First-principles data

W4S7Se (P3m1), +5.4% shear strain between [1-100] and [0001] by GFN1-xTB (tight binding) (remark: doubtful: this method may have relaxed the cell to another structure than the given one) -> conduction-band effective mass 0.60 m_0
hexagonal V2Si (P63/mmc) by r²SCAN -> N(E) within ~0.2 eV of EF 1.021 states/eV per atom
monoclinic YScSi2O7 (C2) by GGA-PBE (remark: doubtful) -> orientationally averaged effective hole mass (harmonic average) 2.463 m_0
cubic Sn3Bi2 (Pn-3m), at 0.5 GPa by PET-MAD-S 1.6 (machine-learned potential) -> volume 37.8 Å^3/atom
GaAlAs2 (Cm), -1% biaxial strain in the (001) plane by PBE0@PBE -> calculated smallest direct gap 2.307 eV
rhombohedral LiScS2 (R-3m), -3% biaxial strain in the (0001) plane by r²SCAN -> strain energy Es 17.25 meV per atom, mean in-plane stress σ∥ (positive = tensile) -5.382 GPa
Ca2Hg2CTe (P-6) by MACE-MPA-0 (machine-learned potential) -> volume 24.1 Å^3/atom
rhombohedral GaAl6P7 (R3m) by GGA-PBEsol -> ΔEf -0.55 eV/atom
β-LiAlH4, +1% uniaxial strain along [001] by LAK -> orientationally averaged effective hole mass (harmonic average) 3.280 m_0, strain energy Es 0.013 meV per atom, axial stress under uniaxial loading (tensile positive) 0.205 GPa
trigonal Zr3Mo3CN5 (P3m1) by MACE-MPA-0 (machine-learned potential) -> lowest optical phonon frequency at Γ (imaginary shown as negative) -113.1 cm⁻¹
rhombohedral InS (R3m) by HSE06+D4 -> calculated smallest direct gap 1.553 eV; vs expt.: InS (Pnnm): smallest direct gap = 2.45 eV (single crystal, 290 K, electroreflectance)
ScSb3Se2Te4, sheet, +4.8% uniaxial strain in its plane, at right angles to a shortest lattice vector, other dimensions held by GGA-PBEsol (remark: doubtful) -> ionisation energy 5.04 eV